Simulation summary

Task: estimate the r²SCAN result for CaCoF6 (space group R-3m).
Answer: largest single-site spin moment (m_max) 3.464 μB

Task: estimate the LDA result for MnTe (space group P63/mmc) (-2% biaxial strain in the (0001) plane).
Answer: V/N 21.0 Å³/atom
Experimentally, unstrained MnTe (P63/mmc) has a volume of 25.20 Å³/atom (diffraction).

Task: estimate the PBEsol result for MoNTi (space group I4₁md, tetragonal).
Answer: V/N 11.8 Å³/atom

Q: What does WC give for Si3CO8 (space group C2) (remark: doubtful)?
A: The directionally averaged hole effective mass (harmonic mean) is 5.828 m₀.

Q: What does rSCAN give for Be₃MgSe₄ (space group P4̄3m, cubic) (-1.5% biaxial strain in the (001) plane)?
A: The electron effective mass m* is 0.41 m₀.

Q: What does HSE06 give for HfLaO₆Sb (space group P312, trigonal) (-1% biaxial strain in the (11-20) plane)?
A: The calculated minimum direct band gap is 5.281 eV, the median photon energy of the optical transitions is 11.04 eV, the strain energy is 1.998 meV per atom and the mean in-plane stress (negative in compression) is -2.151 GPa.

Q: What does r²SCAN give for Pb₄SSe₂Te (space group C2/m, monoclinic) (+1.5% biaxial strain in the (001) plane)?
A: The largest S–ligand distance in the first coordination shell is 3.081 angstrom and the strain perpendicular to the (001) plane is -1.137 %.

Task: estimate the LDA result for Cu₂Se₂TeZr (space group Imm2, orthorhombic) (remark: doubtful).
Answer: directionally averaged hole effective mass (harmonic mean) 0.634 m₀

Q: What does PET-OMat-S (machine-learned potential) give for MnNi₅PdPt (space group P4/mmm, tetragonal)?
A: The Hill shear modulus is 80.51 GPa, the Hill-averaged Young's modulus is 210.4 GPa, the second-order elastic constant C11 is 260.6 GPa, the second-order elastic constant C12 is 147.8 GPa, the second-order elastic constant C13 is 149.9 GPa and the second-order elastic constant C33 is 223.5 GPa.

Q: What does rev-vdW-DF2 give for O₇P₄Se (space group P1̄, triclinic) (at 8 GPa)?
A: The largest O–ligand distance in the first coordination shell is 1.727 angstrom and the volume change is -21.74 %.

Task: estimate the PBEsol result for Hf₂NOZr₆ (space group P4/mmm, tetragonal) (P4/mmm order with 67% unlike pairs).
Answer: electronic DOS in a window of about ±0.4 eV centered on the Fermi energy 0.802 states/eV per atom and E − E(Fm3̄m ordering) 2.288 meV per atom

Q: What does r²SCAN give for Co₄IrTa (space group F4̄3m, cubic) (+1.5% biaxial strain in the (001) plane, other dimensions held)?
A: The magnetic moment per atom is 1.27 μB/atom.

Q: What does r²SCAN give for Ge₄Ni₄Ti₃ (space group Immm, orthorhombic) (-1% biaxial strain in the (001) plane)?
A: The largest Ti–ligand distance in the first coordination shell is 2.776 angstrom and the strain perpendicular to the (001) plane is 0.684 %.

Task: estimate the BEEF-vdW result for Ag₃Ge (space group Pmmn, orthorhombic).
Answer: electronic DOS in a window of about ±0.4 eV centered on the Fermi energy 0.272 states/eV per atom

Task: estimate the PET-OMat-S (machine-learned potential) result for GaSn₂Ti₃Zr₃ (space group P6̄2m, hexagonal).
Answer: bulk modulus B_0 108 GPa

Q: What does HSEsol give for NiOF3 (space group C2/m) (-2.4% uniaxial strain along [010]) (remark: doubtful: the run may have ended in a false, metastable or unconverged electronic or spin state)?
A: The magnetic moment per atom is 0.40 μB/atom.

Task: estimate the PBEsol result for LiO₆RuY₂ (space group C2/m, monoclinic) (at 5 GPa).
Answer: V/N 10.7 Å³/atom

Task: estimate the r²SCAN result for AgIMg₂O₆ (space group R3, rhombohedral) (R3 order with 25% unlike pairs).
Answer: V/N 11.2 Å³/atom

Task: estimate the HSE06 result for IrMnRuTi (space group P4̄3m, cubic).
Answer: electronic DOS in a window of about ±0.4 eV centered on the Fermi energy 0.433 states/eV per atom, electron spin polarization in an energy window around E_F 52.71 % and largest single-site spin moment (m_max) 4.189 μB

Q: What does PBEsol give for Al₂NiRh (space group Fm3̄m, cubic)?
A: The V/N is 12.6 Å³/atom.

Task: estimate the PBEsol+DMFT result for CdFe₂Si (space group P4/mmm, tetragonal).
Answer: maximum dynamically screened moment of a d shell in the paramagnetic state 0.766 μB, largest instantaneous d-shell magnetic moment 1.810 μB and quasiparticle mass enhancement 1.948

Task: estimate the HSE06+D3(BJ) result for C₁₀H₄Br₄N₂ (space group Cc, monoclinic) (at 6 GPa) (remark: doubtful).
Answer: directionally averaged hole effective mass (harmonic mean) 2.014 m₀

Q: What does r²SCAN give for NaCl-type indium monotelluride (-1% uniaxial strain along [110])?
A: The reflectivity R(λ = 589 nm) is 43.41 %, the index of refraction at 589 nm is 4.307, the optical extinction coefficient at a wavelength of 589 nm is 1.508, the index of refraction at 193 nm is 1.224 and the optical extinction coefficient at a wavelength of 193 nm is 1.422.

Task: estimate the rev-vdW-DF2 result for Na5CuO2Te (space group P4/mmm) (remark: doubtful: it includes the strain energy of another functional's geometry).
Answer: formation energy per atom -1.16 eV per atom

Q: What does LDA give for CH₂ClI (space group Pna2₁, orthorhombic) (+1% biaxial strain in the (001) plane)?
A: The calculated minimum direct band gap is 3.349 eV.

Task: estimate the r²SCAN result for CuGa₂PS₂ (space group I4̄m2, tetragonal).
Answer: directionally averaged hole effective mass (harmonic mean) 0.405 m₀

Q: What does BEEF-vdW give for GePt₂Si₂ (space group P6₃/mmc, hexagonal) (on the lattice of Pt2SnSi2)?
A: The electronic DOS in a window of about ±0.2 eV centered on the Fermi energy is 0.426 states/eV per atom.

Task: estimate the HSE06+D3(BJ) result for C₁₂H₁₂Br₄CuN₂ (space group P1̄, triclinic) (at 8 GPa) (remark: doubtful: the cell isn't fully relaxed).
Answer: electronic DOS in a window of about ±0.4 eV centered on the Fermi energy 0.064 states/eV per atom

Task: estimate the DD-PBE0 result for Ga2Se2Te (space group I41md).
Answer: calculated minimum direct band gap 2.616 eV

Q: What does SevenNet-0 (machine-learned potential) give for CdMgSSe (space group R3m, rhombohedral)?
A: The formation energy per atom is -0.98 eV per atom.

Q: What does PBEsol+DMFT give for CSbV₂ (space group P6₃/mmc, hexagonal)?
A: The maximum dynamically screened moment of a d shell in the paramagnetic state is 0.267 μB, the largest instantaneous d-shell magnetic moment is 1.828 μB and the quasiparticle mass enhancement is 1.281.

Task: estimate the r²SCAN result for MoO₆TaTi (space group P3̄1c, trigonal) (-3% uniaxial strain along [11-20]).
Answer: lattice constant c 9.019 angstrom, ρ 6.942 g/cm3, mean nearest-neighbour (NN) spacing 1.978 angstrom, distance from tantalum to the closest atom in its first coordination shell 1.974 angstrom, largest Ta–ligand distance in the first coordination shell 1.993 angstrom and mean transverse strain ε_trans 1.143 %